Simulation summary

GGA-PBE predicts that Au<sub>3</sub>Cu<sub>3</sub>In<sub>2</sub>Sn (P3m1) has a ΔE<sub>f</sub> of 0.0 eV/atom.
PBE+D3(BJ) predicts that AlSb has a ΔE<sub>f</sub> of -0.1 eV/atom. When it is measured, the formation enthalpy is -50.2 kJ/mol.
GGA-PBEsol predicts that VGeGa (Fdd2) has a ΔE<sub>f</sub> of -0.3 eV/atom.
r²SCAN+rVV10 gives Pt<sub>4</sub>Pb<sub>3</sub>Si<sub>3</sub> (P-6m2) (remark: doubtful: it includes the strain energy of another functional's geometry) a ΔE<sub>f</sub> of -0.2 eV/atom.
r²SCAN gives Sr<sub>2</sub>Tl<sub>2</sub>NP (Pmmm) a ΔE<sub>f</sub> of -0.2 eV/atom.
GGA-PBEsol predicts that HfZr<sub>3</sub>Se<sub>8</sub> (Pmm2) has a ΔE<sub>f</sub> of -1.1 eV/atom.
r²SCAN predicts that W<sub>3</sub>MoSe<sub>5</sub>Te<sub>3</sub> (Pm) (remark: doubtful: it includes the strain energy of another functional's geometry) has a ΔE<sub>f</sub> of -0.4 eV/atom.
PBE+D3(BJ) gives Mg10TlAs (Amm2) (remark: doubtful: it includes the strain energy of another functional's geometry) a ΔE<sub>f</sub> of 0.0 eV/atom.
GGA-PBEsol predicts that KTlBr2 (P-3m1) has a ΔE<sub>f</sub> of -1.3 eV/atom.
PBE+D3(BJ) gives WMoS<sub>2</sub>Se<sub>2</sub> (P-6m2) a ΔE<sub>f</sub> of -0.8 eV/atom.
r²SCAN gives Ca<sub>3</sub>Zr<sub>3</sub>In<sub>2</sub>C<sub>2</sub> (P-4m2) a ΔE<sub>f</sub> of -0.4 eV/atom.
LAK gives Ta<sub>4</sub>InTe<sub>4</sub>Se<sub>4</sub> (F-43m) (remark: doubtful: it includes the strain energy of another functional's geometry) a ΔE<sub>f</sub> of -0.6 eV/atom.
PET-OMat-S (machine-learned potential) predicts that Hf<sub>2</sub>VMoN<sub>4</sub> (P4mm) (remark: not the ground state) has a ΔE<sub>f</sub> of -1.2 eV/atom.
LDA predicts that GeSSe (P3m1) has a ΔE<sub>f</sub> of -0.2 eV/atom.
PET-OMat-S (machine-learned potential) gives L10 PdZn (P4/mmm) a ΔE<sub>f</sub> of -0.6 eV/atom.
GGA-PBEsol gives K<sub>3</sub>SbTe<sub>4</sub> (I-43m) a ΔE<sub>f</sub> of -0.6 eV/atom.
r²SCAN predicts that 2H-ZnS (input structure: wurtzite (B4)) has a ΔE<sub>f</sub> of -1.0 eV/atom. As measured, ZnS (sphalerite, F-43m) has a formation enthalpy of -204.1 kJ/mol, or -1.058 eV/atom.
LAK gives LaBiAl<sub>2</sub>O<sub>6</sub> (R32) (remark: doubtful: it includes the strain energy of another functional's geometry) a ΔE<sub>f</sub> of -3.0 eV/atom.
GGA-PBEsol gives In3AlAsSb3 (R3m) a ΔE<sub>f</sub> of 0.0 eV/atom.
GGA-PBEsol predicts that Pd<sub>2</sub>LiBi (Pm-3m) has a ΔE<sub>f</sub> of -0.3 eV/atom.
MACE-MPA-0 (machine-learned potential) gives Ge<sub>6</sub>SSe<sub>3</sub>Te<sub>2</sub> (Cm) a ΔE<sub>f</sub> of -0.2 eV/atom.
LDA gives Lu<sub>2</sub>Bi<sub>2</sub>AsCl (P3m1) (remark: doubtful: it includes the strain energy of another functional's geometry) a ΔE<sub>f</sub> of -0.7 eV/atom.
PBE+U predicts that Ca<sub>3</sub>Mn<sub>2</sub>O<sub>5</sub> (Immm) has a ΔE<sub>f</sub> of -2.6 eV/atom.
revPBE+D3(BJ) predicts that RbNaPb<sub>2</sub>F<sub>6</sub> (P4/mmm) (remark: doubtful: it includes the strain energy of another functional's geometry) has a ΔE<sub>f</sub> of -2.3 eV/atom.
LDA predicts that Bi<sub>2</sub>SeTe<sub>2</sub> (C2/m) has a ΔE<sub>f</sub> of -0.2 eV/atom. When Bi2SeTe2 (R-3m) is measured, the formation enthalpy is -101.6 kJ/mol (powder, 298 K, EMF of concentration cells).
SevenNet-l3i5 (machine-learned potential) predicts that TiCuPtAl (P4mm) has a ΔE<sub>f</sub> of -0.6 eV/atom.
PBE+D3(BJ) predicts that TaNbS<sub>2</sub>Se<sub>2</sub> (P3m1) has a ΔE<sub>f</sub> of -1.0 eV/atom.
GGA-PBEsol predicts that wurtzite InSb (P6<sub>3</sub>mc) has a ΔE<sub>f</sub> of -0.1 eV/atom. In experiments on InSb (cubic, F-43m), the formation enthalpy is -30.5 kJ/mol (298 K).
PBE+U gives AgVTe<sub>3</sub>O<sub>12</sub> (P2) a ΔE<sub>f</sub> of -1.4 eV/atom.
GGA-PBEsol gives WNb<sub>2</sub>SnS<sub>8</sub> (C2/m) (remark: doubtful: it includes the strain energy of another functional's geometry) a ΔE<sub>f</sub> of -0.8 eV/atom.
PBE+U gives trigonal LiCdNiF6 (P-31c) a ΔE<sub>f</sub> of -2.4 eV/atom.
revTPSS gives TiVO4 (I-4m2) (remark: doubtful: it includes the strain energy of another functional's geometry) a ΔE<sub>f</sub> of -2.6 eV/atom.